Calculated properties

We ran DFT (r2SCAN) on Ni (Fm-3m) and found that its volume is 11 Å³ per atom. As measured, it has a volume of 10.94 Å³/atom (293 K, diffraction). When Ba2Cu2H5Br (P63/mmc) is calculated with hybrid DFT (HSE06), the theoretical band gap is 3.3 eV. When La₃Mg₄Ag₂ (P6̄2m) is calculated with DFT-PBE, the density is 4.92 g/cm³, the energy above competing phases is 33 meV/atom, the cohesive energy is 2.84 eV/atom and the states at Fermi level is 1.06 per eV per atom. When MnSiF₆ (P312) is calculated with r²SCAN+U, the largest atomic moment is 4.31 μB, the magnetisation is 0.00 T and the lead of parallel spins over the best other order is -0.6 meV per magnetic atom. When La₄Fe₃RuO₁₂ (P1̄) is calculated with r²SCAN+U, the volume is 12 Å³ per atom. When DyI₃ (P3̄1m) is calculated with rev-vdW-DF2, the density is 5.42 g/cm³ and the energy above competing phases is -193 meV/atom. We ran DFT-PBE on Ce2PTe (R-3m) and found that its volume is 28 Å³ per atom. We ran DFT (r2SCAN) on BaCd₂O₃ (Pmmn) and found that its volume is 16 Å³ per atom. When Li₄AlVN₄ (P2/m) (non-spin-polarized) is calculated with hybrid DFT (HSE06), the formation energy is -0.8 eV per atom. We ran hybrid DFT (HSE06) on CdCl2-type CdBr₂ and found that its theoretical band gap is 3.9 eV. When CdBr2 (R-3m) is measured, the band gap is 4.47 eV. We ran DFT-PBEsol on V₃Sb₂ (R3̄m) and found that its formation energy is -0.2 eV per atom. We ran hybrid DFT (HSE06) on LaBO₂F₂ (C2) and found that its theoretical band gap is 7.1 eV. We ran r²SCAN+U on Mn2VO6 (P42/mnm) and found that its volume is 10 Å³ per atom. We ran r²SCAN+U+rVV10 on Rb₂FeCl₅ (Cm) and found that its net magnetic moment is 0.0 μB per atom. When LuZrAl₂ (R3m) is calculated with DFT (r2SCAN), the density is 6.58 g/cm³, the energy above competing phases is 11 meV/atom, the cohesive energy is 4.78 eV/atom and the states at Fermi level is 0.51 per eV per atom. We ran r²SCAN+rVV10 on CsGeIO₆ (P312) and found that its bulk modulus is 65 GPa.